Computed values

AM05 gives MgTaCo₂ (Fm3̄m, No. 225) (remark: doubtful: the smearing may have much effect on the result) a mean density of states in a window of roughly ±0.2 eV centred on E_F of 0.806 states/eV per atom, an average Fermi velocity of 2.792 10⁵ m/s, a spin polarisation in the vicinity of the Fermi level of 20.90 % and a maximum atom-resolved spin moment of 0.355 μ_B. LDA predicts that Pt₃Cu₄ (R3m, No. 160) (pressurized to 1.5 GPa) has a mean density of states in a window of roughly ±0.2 eV centred on E_F of 0.502 states/eV per atom. LDA gives Sc₂Pt₂Al (Immm, No. 71) a mean density of states in a window of roughly ±0.2 eV centred on E_F of 0.650 states/eV per atom. GGA-PBEsol predicts that CoGeO3 (Cmcm) (on the lattice of MnGeO3) has a mean density of states in a window of roughly ±0.2 eV centred on E_F of 0.339 states/eV per atom, a spin polarisation in the vicinity of the Fermi level of -99.94 % and a maximum atom-resolved spin moment of 2.542 μ_B. Experiment gives unstrained CoGeO3 (C2/c) an ordered moment of 4.39 μB (single crystal, for Co, 3 K, single-crystal neutron diffraction).